| Compound | Symmetry | Case | Method | Remark | Result | observed |
|---|---|---|---|---|---|---|
| NbWGe2Si2 | Cmmm | - | LAK | - | DOS within ~0.2 eV of EF 0.248 states/eV per atom | - |
| L12 FePd3 | Pm-3m | +4.5% biaxial strain in the (110) plane, other dimensions held | WC | - | DOS within ~0.2 eV of EF 0.914 states/eV per atom; mean Fermi velocity ⟨vF⟩ 2.881 10⁵ m/s; electron spin polarization in an energy window around EF -48.80 %; highest spin magnetic moment among all atomic sites 3.390 μB | unstrained FePd3 (Cu3Au type, Pm-3m): ordered moment = 2.72 μB (for Fe, ordered state) |
| CaScAs | P4/nmm | - | DFT-PBEsol | - | formation energy per atom -0.97 eV atom⁻¹ | - |
| MgGa2Se2Te2 | C2 | biaxial ε∥ = -1%, (100) plane | DD-RSH-CAM | - | theoretical Eg^dir 2.652 eV | - |
| InGa2As2Sb | Cm | - | PBEsol+D3(BJ) | - | theoretical bandgap 0.00 eV | - |
| LuAl | Pm-3m | -1.6% uniaxial strain along [001] | DFT-r2SCAN | without LO-TO splitting | maximum zone-center phonon frequency (no LO-TO splitting) 245 cm^-1 | - |
| TiAg2 | Cmcm | - | DFT-r2SCAN | not the ground state | DOS within ~0.2 eV of EF 0.447 states/eV per atom; electron spin polarization in an energy window around EF 14.90 %; highest spin magnetic moment among all atomic sites 0.701 μB | - |
| CdMn2TiO6 | R3 | - | OFR2 | doubtful: it includes the strain energy of another functional's geometry | formation energy per atom -2.10 eV atom⁻¹ | - |
| WAlO4 | Cmmm | - | DFT-r2SCAN | - | longest O–neighbour distance in the first coordination sphere 2.006 Å | - |
| Pt2AsTe | P-6m2 | - | HISS | - | lowest ω_opt(Γ) (< 0 if imaginary) 40.10 cm^-1 | - |
| Be2HgZnS4 | P3m1 | - | DFT-PBEsol | - | elastic stiffness c13 48.98 GPa; elastic stiffness c33 190.4 GPa; elastic stiffness c44 28.42 GPa; Poisson's ratio (Hill) 0.306; polycrystalline longitudinal sound velocity 5.088 km s⁻¹; shear sound speed (polycrystalline) 2.692 km s⁻¹ | - |
| AgTaWMo | Pm | - | DFT-r2SCAN | - | DOS within ~0.2 eV of EF 0.763 states/eV per atom; mean Fermi velocity ⟨vF⟩ 3.563 10⁵ m/s; Drude plasma energy ħω_p averaged over directions 4.621 eV; ⟨ρλ⟩ (orientational average) 10.38 10⁻¹⁶ Ω m² | - |
| ScNbRuFe | F-43m | - | DFT-r2SCAN | - | lowest ω_opt(Γ) (< 0 if imaginary) 200.8 cm^-1 | - |
| TaP2 | P-1 | - | DFT-r2SCAN | - | incompressibility 172 GPa | - |
| VS | P-6m2 | - | r2SCAN-L | - | cell volume per atom 13.3 Å³/atom | VS (P63/mmc): volume = 14.21 Å³/atom (diffraction) |
| GeInSbSe | P3m1 | - | HSE06+D3(BJ) | - | electron effective mass m* 0.08 m_e | - |